DFT results

Compound	Symmetry	Case	Method	Remark	Result	experiment
FeBr$_2$	P-3m1	-	r2SCANh	-	calculated band gap 2.46 eV	-
Cs2HgSn3Se8	P212121	-	vdW-DF2	-	volume 38.0 Å³/atom	volume = 33.20 Å³/atom (293 K, diffraction)
cubic BAs	F-43m	-	PBE	-	electronic permittivity 9.86	-
mullite-type Fe$_4$Bi$_2$O$_9$	-	-	LDA	in its own antiferromagnetic order	net moment 0.00 μB/atom	-
alpha-CsCl	-	-	r2SCAN+rVV10, at 300 K with vibrations	-	volume 35.3 Å³/atom	volume = 35.04 Å³/atom (diffraction)
Cr$_5$TlSe$_8$	C2/m	-	HSEsol	-	energy of formation -0.85 eV/atom	-
Zn2MoO4(SeO3)	P21	on the r2SCAN structure	G₀W₀@r2SCAN	-	calculated band gap 6.25 eV	-
BiVO$_8$Se$_2$	P2$_1$/c	-	r2SCAN+rVV10	-	calculated least direct gap 2.60 eV	-
Hg$_2$SO$_4$	P2/c	-	HSE06, corrected for spin-orbit coupling	-	calculated band gap 3.44 eV	-
double perovskite NbInSr$_2$O$_6$	P2$_1$/c	-	r2SCANh	-	electronic permittivity 4.12	-
VEuO$_4$	I4$_1$/amd	-	PBEsol	-	lattice constant a 7.233 Å; lattice constant c 6.322 Å	a = 7.21, c = 6.36 Å (powder XRD)
TiCl$_4$	P2$_1$/c	-	r2SCAN+D4	-	calculated least direct gap 3.69 eV	-